formula, symmetry, system, lab value, functional, remark, result
PbSb2O6, P-31m, -, -, HSE06@PBE, -, calculated min. direct gap 3.534 eV
Sn2GeSeTe2, P3m1, +3% shear strain between [1-100] and [0001], -, PBE0@PBE, -, calculated min. direct gap 1.001 eV
InGaPAs, Pm, +1.5% biaxial strain in the (100) plane, -, GGA-PBEsol, doubtful: the gap is so narrow that the bands may be crossed or inverted, calculated min. direct gap 0.139 eV
Ti2CO2, "I-4m2, No. 119", at 3 GPa, -, LAK, -, calculated min. direct gap 1.370 eV
HfNI, R-3m, -, -, HSE06, -, calculated min. direct gap 3.025 eV
GaSc3O6, R3, -, -, PBE0, -, calculated min. direct gap 7.093 eV
Al4GeSiS10, "Pmn21, No. 31", +0.8% biaxial strain in the (001) plane, -, HSE06@PBE, -, calculated min. direct gap 3.041 eV
LuAlO3, "I4/mcm, No. 140", -, -, HSE06@PBE, -, calculated min. direct gap 5.888 eV
Ba4HfZrTi2O12, "Amm2, No. 38", -, -, HSE06, -, calculated min. direct gap 3.904 eV
InAlSb2, "P-4m2, No. 115", -0.75% biaxial strain in the (001) plane, -, HSE06, -, calculated min. direct gap 1.407 eV
HfVO4, "P21, No. 4", spins alternating (010) planes, -, HSE06, -, calculated min. direct gap 2.674 eV; maximum site-projected spin moment 1.007 Bohr magnetons
Zr3Ge3N8, Imm2, -, -, r²SCAN+D3(BJ)-ATM, -, calculated min. direct gap 1.587 eV
Sr2ScTaO6, "Pmm2, No. 25", -, -, r²SCAN, -, calculated min. direct gap 2.093 eV
Si3CO8, "C2, No. 5", -, -, PBE0@PBE, -, calculated min. direct gap 8.657 eV
SnSb2Te4, -, 2D slab, -, GGA-PBEsol, -, calculated min. direct gap 0.687 eV
InGa2ScN4, "P3m1, No. 156", -0.5% uniaxial strain along [0001], -, HSEsol, -, calculated min. direct gap 2.236 eV
KNaO, "F-43m, No. 216", at 5 GPa, -, HSE06@PBE, -, calculated min. direct gap 3.901 eV
YNbO4, P-4m2, -, YNbO4 (C2/c): band gap = 4.4 eV (transmittance), LDA, -, calculated min. direct gap 1.971 eV
SnSi3O8, R3m, -, -, r²SCAN, -, calculated min. direct gap 3.922 eV
SnGe3Te4, "C2/m, No. 12", -0.8% uniaxial strain along [001], -, GGA-PBE, doubtful: the gap is so narrow that the bands may be crossed or inverted, calculated min. direct gap 0.125 eV
Tl2ClBr, "P4mm, No. 99", on the lattice of Cs2ClBr, -, HSEsol, -, calculated min. direct gap 3.510 eV
ZnSnGe2O4, I4mm, -, -, rev-vdW-DF2, -, calculated min. direct gap 1.440 eV
Mo2S3Te, "P3m1, No. 156", +1.5% uniaxial strain along [0001], -, B3LYP, -, calculated min. direct gap 1.769 eV
ZnSiN2, "P3m1, No. 156", -0.5% uniaxial strain along [0001], -, GW (G₀W₀@LDA), -, calculated min. direct gap 2.043 eV